| compound | symmetry | system | functional | remark | result | observed |
|---|---|---|---|---|---|---|
| ruthenium(III) bromide | C2/m, monoclinic | - | rVV10 | without LO-TO splitting | highest zone-center phonon frequency 223 cm⁻¹ | - |
| CuSn₂ | I4/mcm, tetragonal | cell parameters taken from AgSn₂ | r2SCAN meta-GGA | - | lowest optical phonon at the zone centre (negative if imaginary) 33.23 cm⁻¹ | - |
| MoRh | P-6m2, hexagonal | - | DFT (PBEsol) | - | density of states within about 0.2 eV of the Fermi level 0.926 states/eV per atom; mean Fermi velocity 4.926 10⁵ m/s; shear modulus (Hill average) 123.7 GPa; Young's modulus (Hill average) 325.1 GPa; elastic constant C11 428.2 GPa; elastic constant C12 246.5 GPa | - |
| LaMoN3 | Cmcm | - | r2SCAN meta-GGA | - | mean electron effective mass 1.16 electron masses | - |
| CdSe₄SnZn | I-4, tetragonal | - | DFT-LDA | doubtful: it includes the strain energy of another functional's geometry | formation energy -0.44 eV per atom | - |
| B₂Ir₃Lu | P6/mmm, hexagonal | - | DFT (PBEsol) | - | volume 13.0 Å³ per atom | - |
| germanium dioxide | C222₁, orthorhombic | - | DFT (PBEsol) | - | density 3.540 g/cm³; mean distance to the nearest neighbour 1.741 Å; lattice constant a 5.034 Å; lattice constant b 9.019 Å; lattice constant c 8.649 Å; mean distance from the Ge site to its 4 nearest neighbours 1.748 Å | GeO2 (amorphous, vitreous): density = 3.637 g/cm³ (298 K) |
| Ba₂S₆SnTi | Fm-3m, cubic | - | DFT-LDA | - | volume 22.7 Å³ per atom | - |
| BaCd₅ | P6/mmm, hexagonal | - | DFT-LDA | - | volume 24.0 Å³ per atom | - |
| AsGa₂In₃Sb₄ | R3m, rhombohedral | - | PET-MAD-S 1.6 (machine-learned potential) | - | bulk modulus 46 GPa | - |
| Ag₂BeGeS₄ | I-42m, tetragonal | cell parameters taken from BeAg₂SnS₄ | DFT (PBEsol) | - | lowest optical phonon at the zone centre (negative if imaginary) 53.24 cm⁻¹ | - |
| RbY2InS4 | P-6m2 | +2% biaxial strain in the (11-20) plane | r2SCAN meta-GGA | without LO-TO splitting | highest zone-center phonon frequency 307 cm⁻¹ | - |
| Fr₂H₃Na | I4/mmm, tetragonal | - | TASK | - | hole mass (harmonic mean over directions) 3.453 m_e | - |
| Sn₄Sr | I4/mmm, tetragonal | - | DFT (PBEsol) | - | bulk modulus 43 GPa | - |
| Co₅Cu | P-62m, hexagonal | - | EAM (force field) | - | volume 11.2 Å³ per atom | - |
| AlAsSSi | P3m1, trigonal | - | HSE06+D3(BJ) | - | computed band gap 1.42 eV | - |
| C₆SiSn₃ | R3m, rhombohedral | - | DFT (PBEsol) | - | formation energy 0.98 eV per atom | - |
| AlInS₂ | Ima2, orthorhombic | - | r2SCAN meta-GGA | - | lattice constant a 6.867 Å; lattice constant b 9.142 Å; lattice constant c 6.107 Å; density 3.568 g/cm³; mean distance to the nearest neighbour 2.396 Å; mean distance from Al to its 4 nearest neighbours 2.257 Å | - |
| BaCuIr₂ | R3m, rhombohedral | (0001) plane strained biaxially by -2.4% | r2SCAN-L | - | density of states within about 0.2 eV of the Fermi level 1.017 states/eV per atom; mean Fermi velocity 2.596 10⁵ m/s; energy relative to the unstrained cell 30.49 meV/atom; mean in-plane stress, positive in tension -8.883 GPa | - |
| barium titanate | Amm2, orthorhombic | under +1.5% shear between [001] and [010] | r2SCAN meta-GGA | without LO-TO splitting | highest zone-center phonon frequency 546 cm⁻¹ | unstrained BaTiO3 (Amm2): highest zone-centre phonon = 532 cm⁻¹ (Raman scattering) |
| L12 NbRu₃ | - | -1% strain applied along the [001] axis | DFT-LDA | - | lowest optical phonon at the zone centre (negative if imaginary) 145.8 cm⁻¹ | - |
| RhPt5 | C2/m | - | MS-B86bl | - | density of states within about 0.2 eV of the Fermi level 1.776 states/eV per atom | - |
| Ba2AuTlO4 | P4/mmm | - | r2SCAN meta-GGA | - | density 7.792 g/cm³; mean distance to the nearest neighbour 2.269 Å; lattice constant a 4.241 Å; lattice constant c 8.767 Å; mean distance from the Tl site to its 6 nearest neighbours 2.207 Å | - |
| NbPt₂ | Immm, orthorhombic | under +4.5% shear between [100] and [001] | PET-OMAD-S (machine-learned potential) | without LO-TO splitting | highest zone-center phonon frequency 199 cm⁻¹ | - |
| Pb₃Se₃TeZn | R3m, rhombohedral | - | SCAN+rVV10 | doubtful: it includes the strain energy of another functional's geometry | formation energy -0.44 eV per atom | - |
| CMo₂N₂Nb | Amm2, orthorhombic | - | r2SCAN meta-GGA | - | resistivity at 300 K 16.1 μΩ cm | - |
| AuBaNaSeTe | P2, monoclinic | - | DFT (PBEsol) | - | transverse speed of sound in a polycrystal 1.205 km/s; elastic Debye temperature 127.5 K | - |
| Cu₂NaPSe₄ | I-42m, tetragonal | - | r2SCAN meta-GGA | - | volume 22.4 Å³ per atom | - |
| cubic perovskite rubidium calcium hydride | - | - | M06-SX | - | computed smallest direct gap 4.945 eV | - |
| CuS | Fm-3m | - | HISS | - | density of states within about 0.4 eV of the Fermi level 0.428 states/eV per atom; highest zone-centre vibration of the computed cell 289.2 cm⁻¹ | - |
| Au₄HfMg₂Zr | P4/mmm, tetragonal | - | DFT (PBEsol) | - | volume 18.2 Å³ per atom | - |
| LaMn₂Si₂ | I4/mmm, tetragonal | - | optB86b-vdW | - | computed band gap 0.00 eV | - |